Task: estimate the PET-OMAD-S (machine-learned potential) result for a two-dimensional crystal of C (remark: without LO-TO splitting).
Answer: maximum zone-center phonon frequency (no LO-TO splitting) 1574 cm^-1

Task: estimate the MACE-MPA-0 (machine-learned potential) result for Pt₃Se₂Te₄ (space group C2/m) (C2/m chemical order, 39% hetero-pairs) (remark: doubtful: it includes the strain energy of another functional's geometry).
Answer: configurational energy (Cm ordering taken as zero) 1.225 meV atom⁻¹

Q: What does PBE give for Ga3Al3P5As (space group Pmm2)?
A: The E_f is -0.50 eV/atom.

Q: What does PW91 give for Y2Sc2InN5 (space group I4mm) (-2% biaxial strain in the (001) plane)?
A: The computed band-gap energy is 0.36 eV.

Task: estimate the optB88-vdW result for FeMnNi (space group P3m1) ([0001] axis strained uniaxially by -0.75%).
Answer: computed band-gap energy 0.00 eV

Q: What does PBE+D3(BJ) give for BrSSb (space group Pnma) (biaxial ε∥ = +1.5%, (001) plane)?
A: The distance from antimony to the furthest atom in its first coordination sphere is 2.938 Å and the lattice strain Δd/d0 of the (001) planes is -1.452 %.

Task: estimate the PBEsol result for ordered Cd₀.₅Zn₀.₅Se (space group P3m1) (2 GPa).
Answer: atomic volume 24.3 A^3/atom

Q: What does rVV10 give for CrMoSe₆ (space group Pm) (4.5 GPa)?
A: The distance from chromium to the furthest atom in its first coordination sphere is 2.303 Å and the volume change is -16.31 %.

Task: estimate the PBEsol result for ordered CaZr₀.₅Ti₀.₅O₃ (space group Fm3̄m).
Answer: atomic volume 12.5 A^3/atom

Task: estimate the PBEsol result for cubic Br₃CsPb ([110] axis strained uniaxially by +3%).
Answer: directional harmonic mean hole mass ⟨1/mh*⟩⁻¹ 0.138 m₀, E_strain 1.548 meV atom⁻¹ and uniaxial stress (tension positive) 0.437 GPa
Experiment gives unstrained Br3CsPb (Pnma) a hole mass of 0.24 m_e (single crystal, angle-resolved photoelectron spectroscopy).

Q: What does MACE-MPA-0 (machine-learned potential) give for LaO₆Sr₂Ti (space group Fm3̄m)?
A: The atomic volume is 15.6 A^3/atom.

Q: What does PBE+U give for MnCo4O5 (space group P3m1)?
A: The net spin moment is 0.20 Bohr magnetons per atom.

Q: What does revPBE give for cubic GeTe?
A: The atomic volume is 27.5 A^3/atom.
When it is measured, the volume is 27.27 Å³/atom (diffraction).

Task: estimate the PBE result for NbO₈Si₂Zr (space group I4̄m2) (biaxial ε∥ = -3%, (110) plane) (remark: doubtful).
Answer: D(E) averaged from about 0.4 eV below to about 0.4 eV above EF 0.220 states/eV per atom

Task: estimate the AM05 result for Al₅InSb₆ (space group P31m) (biaxial ε∥ = -2.4%, (101̄0) plane).
Answer: atomic volume 29.6 A^3/atom

Task: estimate the PET-OMAD-S (machine-learned potential) result for C₅MoSi₄ (space group P3m1) ([112̄0] axis strained uniaxially by +1.6%).
Answer: E_strain 2.962 meV atom⁻¹ and uniaxial stress (tension positive) 5.320 GPa

Task: estimate the HSE03 result for HfMgO₆Sc₂ (space group P3̄m1) (fixed MgAl₂HfO₆ cell).
Answer: computed Eg^dir 4.764 eV

Q: What does r2SCAN give for FeMnO₆Sr₃ (space group R3̄c)?
A: The max. atomic spin moment ms is 3.720 μB.

Q: What does PBEsol give for LiMg₂ (space group P6₃/mmc) ([0001] axis strained uniaxially by -1%)?
A: The atomic volume is 21.1 A^3/atom.

Task: estimate the PBEsol result for Cd₅Th₃ (space group Cmcm).
Answer: min. optical phonon freq. at Γ (imag. as negative) 16.17 cm^-1

Task: estimate the LDA result for NiP₄Si₃ (space group I4̄2m).
Answer: computed Eg^dir 0.478 eV

Q: What does GFN1-xTB (tight binding) give for CGe₃ (space group P4̄m2) ([100] axis strained uniaxially by -2%)?
A: The D(E) averaged from about 0.2 eV below to about 0.2 eV above EF is 0.074 states/eV per atom, the E_strain is 3.105 meV atom⁻¹ and the uniaxial stress (tension positive) is -2.688 GPa.

Task: estimate the EAM (force field) result for Al₁₀TiW (space group P312).
Answer: Hill-averaged shear modulus GH 21.17 GPa, Young's modulus (Voigt–Reuss–Hill average) 57.53 GPa, C11 106.7 GPa, C12 59.58 GPa, C13 44.07 GPa and C33 103.0 GPa

Q: What does PBE give for BiCr₂O₆Y (space group R3) ((0001)-plane biaxial strain: +3.6%, cell clamped out of plane)?
A: The net spin moment is 0.60 Bohr magnetons per atom.